{"formula": "LiTlSn2As4", "sg": "I-4", "case": "at 3 GPa", "xc": "PET-MAD-S 1.6+D3(BJ) (machine-learned potential)", "atomic volume [Å3/atom]": 25.7}
{"formula": "chalcopyrite CuInSe2", "sg": "I-42d, #122", "case": "under biaxial strain of -0.5% in the (001) plane", "xc": "PBEsol", "atomic volume [Å3/atom]": 24.0, "expt.": "unstrained CuInSe2 (I-42d): volume = 24.30 Å³/atom (293 K, diffraction)"}
{"formula": "Al2Pt", "sg": "I4/mcm", "xc": "EAM (force field)", "remark": "doubtful: it relaxed to a cell whose proportions differ from the given one's by over 8%", "atomic volume [Å3/atom]": 16.7, "expt.": "Al2Pt (Fm-3m): volume = 17.20 Å³/atom (diffraction)"}
{"formula": "ZrTaGe2", "sg": "Pmmm", "xc": "PBE", "atomic volume [Å3/atom]": 18.1}